Simulation summary

r2SCAN predicts that NaCl-type FeN has a net magnetic moment μ of 0.00 μB/atom.
r²SCAN+rVV10 gives tin arsenide (Sn3As4) (space group P-3m1) a net magnetic moment μ of 0.00 μB/atom.
r2SCAN predicts that intermetallic WGa (space group Cmce) has a net magnetic moment μ of 0.00 μB/atom.
r²SCAN+U gives NaMg5Ni2O8 (space group Immm) (remark: the magnetic order is undecided) a net magnetic moment μ of 0.19 μB/atom.
r²SCAN+rVV10 gives titanium tin oxide (TiSnO4) (space group P-421m) a net magnetic moment μ of 0.00 μB/atom.
r2SCAN predicts that chromium silicide (CrSi) (space group P213) (remark: the magnetic order is undecided) has a net magnetic moment μ of 0.30 μB/atom.
r2SCAN predicts that orthorhombic NiGdO3 (remark: the magnetic order is undecided) has a net magnetic moment μ of 1.60 μB/atom. Experimentally, it has a saturation moment per atom of 1.5 μB (powder, in a saturating field, 2 K, magnetization to 14 T).
r²SCAN+rVV10 predicts that chalcopyrite MgSiAs2 (space group I-42d) has a net magnetic moment μ of 0.00 μB/atom.
r2SCAN gives CaNF (space group P-3m1) (remark: the magnetic order is undecided) a net magnetic moment μ of 0.01 μB/atom.
r²SCAN+rVV10 predicts that nickel indium telluride (NiIn2Te4) (space group R-3m) has a net magnetic moment μ of 0.00 μB/atom.
r2SCAN predicts that intermetallic SrIrGa (space group P4/nmm) has a net magnetic moment μ of 0.00 μB/atom.
r2SCAN gives nickel aluminum germanide (NiAl3Ge3) (space group P-3m1) a net magnetic moment μ of 0.00 μB/atom.
r²SCAN+rVV10 predicts that TaAgSb2S6 (space group P-1) has a net magnetic moment μ of 0.00 μB/atom.
r²SCAN+rVV10 gives thallium gallium selenide (TlGaSe2) (space group Cc) a net magnetic moment μ of 0.00 μB/atom.
r²SCAN+rVV10 gives vanadium tin arsenide (VSnAs2) (space group P21/m) a net magnetic moment μ of 0.00 μB/atom.
r2SCAN predicts that manganese niobium oxide (Mn2Nb8O7) (space group I4/mmm) has a net magnetic moment μ of 0.00 μB/atom.